Simulation summary

Q: What does r2SCAN give for orthorhombic lanthanum yttrium platinum germanide (LaYPtGe) (space group Amm2, #38)?
A: The formation energy from the elements is -1.12 eV/atom.

Q: What does MACE-MPA-0 (machine-learned potential) give for orthorhombic tantalum niobium nitride (TaNb4N5) (space group Amm2, #38)?
A: The Hill shear modulus is 175.4 GPa, the E_Hill is 460.1 GPa, the Poisson's ratio (Voigt–Reuss–Hill average) is 0.311, the longitudinal sound speed in the polycrystalline material is 8.224 km/s, the polycrystalline transverse sound velocity is 4.304 km/s and the Debye temperature derived from elastic moduli is 646.2 K.

Task: estimate the HSE06 result for hexagonal Zr4C2SbS (space group P-6m2, #187).
Answer: density of states N(E) averaged over approximately EF ± 0.2 eV 0.292 states/eV per atom

Q: What does Stillinger-Weber (force field) give for Cd3ZnSTe3 (space group Amm2)?
A: The compression modulus is 50 GPa.

Task: estimate the PET-OMat-S (machine-learned potential) result for TaV2 Laves phase (space group Fd-3m, #227) (uniaxial [110] strain of -2%) (remark: without LO-TO splitting).
Answer: maximum zone-center phonon frequency (no LO-TO splitting) 354 cm⁻¹

Q: What does PBEsol give for tetragonal Ba3Eu3Ca2Mg4 intermetallic (space group I4/mmm, #139) (remark: not the ground state)?
A: The density of states N(E) averaged over approximately EF ± 0.4 eV is 2.254 states/eV per atom, the spin polarization near the Fermi level is 53.93 %, the Hill shear modulus is 9.91 GPa, the E_Hill is 24.84 GPa, the highest phonon frequency at q = 0 for the cell used in the calculation is 170.1 cm⁻¹ and the maximum site-projected spin moment is 6.995 μ_B.

Task: estimate the PBEsol result for GaAl2P3 (space group I-4m2) (+2% biaxial strain in the (001) plane).
Answer: strain-induced change in total energy 6.251 meV per atom and mean in-plane stress (negative in compression) 2.451 GPa

Task: estimate the r2SCAN result for triclinic GaZn2SbSO5 (space group P1, #1).
Answer: formation energy from the elements -1.41 eV/atom

Task: estimate the PBEsol result for orthorhombic Ca3SiO (space group Imma, #74) (uniaxial [010] strain of -1.2%).
Answer: strain-induced change in total energy 1.089 meV per atom and applied uniaxial stress (σ > 0 for tension) -1.484 GPa

Task: estimate the PBEsol0+SOC result for In3Ga2P3Sb2 (space group R3m) (+3% uniaxial strain along [1-100]).
Answer: V/N 26.5 Å³ per atom

Q: What does PBEsol give for GaSc2In3N6 (space group P3m1)?
A: The V/N is 11.6 Å³ per atom.

When unstrained SnSb2Te4 (R-3m) is measured, the volume is 31.94 Å³/atom (diffraction).
Task: estimate the r2SCAN+rVV10 result for rhombohedral SnSb2Te4 (space group R-3m, #166) (uniaxial [1-100] strain of -0.5%).
Answer: V/N 32.6 Å³ per atom

Task: estimate the r2SCAN+rVV10 result for MgV2Ga4 (space group I4/mmm).
Answer: density of states N(E) averaged over approximately EF ± 0.2 eV 0.429 states/eV per atom

Q: What does r2SCAN give for tetragonal YZrZn2 intermetallic (space group P4/mmm, #123)?
A: The lattice parameter along the a axis is 3.435 Å, the c is 6.881 Å, the density ρ is 6.357 g/cm³, the ⟨dNN⟩ is 2.931 Å and the average nearest-neighbor distance around Zn (CN = 9) is 2.993 Å.

Task: estimate the BEEF-vdW result for MgNbZn2 (space group Fm-3m) (remark: without LO-TO splitting).
Answer: maximum zone-center phonon frequency (no LO-TO splitting) 251 cm⁻¹

Q: What does HSE06 give for orthorhombic Y2NiZn intermetallic (space group Amm2, #38)?
A: The V/N is 22.1 Å³ per atom.